First-principles data

## LuZr2C2N (space group I4/mmm)
r²SCAN results
V/N: 13.1 Å^3/atom

## LiNi2FeO4 (space group P4/mmm)
r²SCAN+U results
V/N: 8.8 Å^3/atom

## Te2Cl (space group C2/m)
r²SCAN+D4 results
V/N: 32.4 Å^3/atom

## SnNbSe2 (space group P-6m2)
r²SCAN+rVV10 results
V/N: 22.3 Å^3/atom

## Na6ZnGe2 (space group C2/m)
r²SCAN results
V/N: 24.7 Å^3/atom

## Sn2P2S6 (space group R-3)
optB86b-vdW results
V/N: 24.0 Å^3/atom
experiment: Sn2P2S6 (P21/c): volume = 22.66 Å³/atom (diffraction)

## TlSe-type TlInS2 (space group I4/mcm)
r²SCAN results
V/N: 26.1 Å^3/atom
experiment: TlInS2 (P63/mmc): volume = 23.43 Å³/atom (diffraction)

## LiPt3 (space group P-6m2)
r²SCAN results
V/N: 14.6 Å^3/atom

## beta-Zr (space group Im-3m)
r²SCAN results
V/N: 22.9 Å^3/atom
experiment: volume = 23.72 Å³/atom (diffraction)

## KNi3InS2 (space group R-3m)
r²SCAN results
V/N: 20.8 Å^3/atom

## RbBrCl2 (space group Pnma)
r²SCAN+rVV10 results
V/N: 30.1 Å^3/atom

## La3ZrBi2Sb3 (space group P6_3/mcm)
r²SCAN+rVV10 results
V/N: 29.3 Å^3/atom

## IrPtBeB2 (space group P4/nmm)
r²SCAN results
V/N: 10.3 Å^3/atom

## Li2ZnSi (space group F-43m)
LAK results
V/N: 13.7 Å^3/atom
experiment: Li2ZnSi (P-3m1): volume = 16.06 Å³/atom (diffraction)

## RuIrInSn3 (space group Pmm2)
r²SCAN results
V/N: 21.3 Å^3/atom

## Ca3La(BO3)3 (space group Amm2)
r²SCAN results
V/N: 12.7 Å^3/atom